Computed values

Task: estimate the revPBE result for Cs2ZnGe3S8 [P21/c] (remark: it relaxed far from the starting structure).
Answer: unit-cell edge length a 7.493 angstrom, cell parameter along the b axis 17.513 angstrom, length of lattice vector c 16.602 angstrom and angle β between lattice vectors a and c 119.29 °

When In2O3 (Ia-3) is measured, a = 10.118 Å (bcc cubic).
Task: estimate the HSE06+D3 result for bixbyite In2O3 [Ia-3].
Answer: unit-cell edge length a 10.071 angstrom

In experiments on CuF2 (P21/c), a = 3.294, b = 4.568, c = 5.358 Å (4.2 K, neutron powder diffraction, on the paper's own axes).
Q: What does optB88-vdW give for monoclinic CuF2 [P21/c]?
A: The unit-cell edge length a is 3.363 angstrom, the cell parameter along the b axis is 4.582 angstrom, the length of lattice vector c is 5.352 angstrom and the angle β between lattice vectors a and c is 120.42 °.

Measurements on As2Te3 (C2/m) find a = 14.337, b = 4.015, c = 9.887 Å (powder diffraction, on the paper's own axes).
Q: What does r²SCAN give for alpha-arsenic telluride?
A: The unit-cell edge length a is 15.037 angstrom, the cell parameter along the b axis is 4.030 angstrom, the length of lattice vector c is 10.194 angstrom and the angle β between lattice vectors a and c is 94.02 °.

When VSe2 (P-3m1) is measured, a = 3.358, c = 6.101 Å (1T polytype, 300 K, powder X-ray diffraction).
Q: What does r2SCAN+rVV10 give for 1T-vanadium diselenide [P-3m1]?
A: The unit-cell edge length a is 3.407 angstrom and the length of lattice vector c is 6.127 angstrom.

Q: What does PBE+U give for Zn2MoO4(SeO3) [P21]?
A: The unit-cell edge length a is 5.188 angstrom, the cell parameter along the b axis is 8.765 angstrom, the length of lattice vector c is 7.403 angstrom and the angle β between lattice vectors a and c is 98.40 °.

In the lab, TmTe (Fm-3m) shows a = 6.042 Å (diffraction).
Task: estimate the HSEsol result for rocksalt thulium monotelluride (4f in valence).
Answer: unit-cell edge length a 6.325 angstrom

In the lab, BaZnF4 (Cmc21) shows a = 4.184, b = 14.496, c = 5.825 Å (113 K, diffraction, on the paper's own axes).
Task: estimate the r²SCAN result for BaZnF4 [Cmc21].
Answer: unit-cell edge length a 4.213 angstrom, cell parameter along the b axis 14.517 angstrom and length of lattice vector c 5.819 angstrom

Measurements on NaIn(TeO3)2 (Pbca) find a = 8.265, b = 13.568, c = 10.673 Å (298 K, diffraction, on the paper's own axes).
Q: What does LAK give for NaIn(TeO3)2 [Pbca]?
A: The unit-cell edge length a is 8.486 angstrom, the cell parameter along the b axis is 13.801 angstrom and the length of lattice vector c is 10.655 angstrom.

As measured, BiSBr (Pnma) has a = 8.155, b = 4.064, c = 9.86 Å (powder X-ray diffraction, on the paper's own axes).
Q: What does r²SCAN give for demicheleite-(Br) (bismuth sulfobromide)?
A: The unit-cell edge length a is 8.369 angstrom, the cell parameter along the b axis is 4.084 angstrom and the length of lattice vector c is 10.134 angstrom.

As measured, LaNi (Cmcm) has a = 3.907, b = 10.81, c = 4.396 Å (on the paper's own axes).
Q: What does vdW-DF2 give for LaNi [Cmcm]?
A: The unit-cell edge length a is 3.961 angstrom, the cell parameter along the b axis is 11.266 angstrom and the length of lattice vector c is 4.535 angstrom.

When RuP4 (P-1) is measured, a = 4.713 Å (diffraction, on the paper's own axes).
Q: What does r2SCAN+D3 give for triclinic ruthenium tetraphosphide?
A: The unit-cell edge length a is 4.709 angstrom, the cell parameter along the b axis is 7.136 angstrom, the length of lattice vector c is 7.511 angstrom, the lattice angle α is 111.10 °, the angle β between lattice vectors a and c is 90.37 ° and the unit-cell parameter γ is 100.52 °.

Experiment gives RhAs3 (Im-3) a = 8.443 Å (skutterudite, 298 K).
Task: estimate the SCAN result for skutterudite rhodium triarsenide.
Answer: unit-cell edge length a 8.458 angstrom

As measured, K2O (Fm-3m) has a = 6.44 Å (fluorite, X-ray diffraction).
Q: What does r2SCAN+D3 give for antifluorite potassium oxide [Fm-3m]?
A: The unit-cell edge length a is 6.312 angstrom.

Measurements on Cr2GeC (P63/mmc) find a = 2.95, c = 12.08 Å (MAX phase).
Task: estimate the optB88-vdW result for chromium germanium carbide MAX phase.
Answer: unit-cell edge length a 2.958 angstrom and length of lattice vector c 11.935 angstrom

Experimentally, MgCr2O4 (Fd-3m) has a = 8.322 Å (spinel).
Task: estimate the r2SCAN0 result for MgCr2O4 [Fd-3m].
Answer: unit-cell edge length a 8.294 angstrom